First-principles data

1. monoclinic HfTe5 (space group Cm): r2SCAN+rVV10 cell volume per atom 32.4 Å3/atom [experiment: HfTe5 (Cmcm): volume 32.95 Å³/atom (diffraction)]
2. ErAs (space group Fm-3m): DFT (r2SCAN) cell volume per atom 23.7 Å3/atom [experiment: volume 23.54 Å³/atom (diffraction)]
3. tetragonal Ag2SrO2 (space group I41/amd): DFT (r2SCAN) cell volume per atom 16.7 Å3/atom
4. BaPbSi2O6 (space group Cmcm): DFT (r2SCAN) cell volume per atom 15.7 Å3/atom [experiment: volume 15.51 Å³/atom (296 K, diffraction)]
5. tetragonal MnSr2TeO6 (space group I4/m): r2SCAN+U cell volume per atom 13.0 Å3/atom
6. tetragonal RuTiSr3O7 (space group I4mm): DFT (r2SCAN) cell volume per atom 13.0 Å3/atom
7. monoclinic CuOHF (space group P21/c): r2SCAN+rVV10 cell volume per atom 9.6 Å3/atom [experiment: volume 9.87 Å³/atom (diffraction)]
8. bodieite (Bi2SO10Te2): DFT (r2SCAN) cell volume per atom 14.9 Å3/atom
9. Bi4GeS7 (space group Cm): r2SCAN+rVV10 cell volume per atom 24.7 Å3/atom
10. cubic Bi5Y3O12 (space group I-43m): DFT (r2SCAN) cell volume per atom 16.6 Å3/atom
11. rhombohedral RbBS2 (space group R-3c): r2SCAN+rVV10 cell volume per atom 26.5 Å3/atom [experiment: volume 26.48 Å³/atom (diffraction)]
12. V3Sn (space group Pm-3n): DFT (r2SCAN) cell volume per atom 15.9 Å3/atom [experiment: volume 15.44 Å³/atom (diffraction)]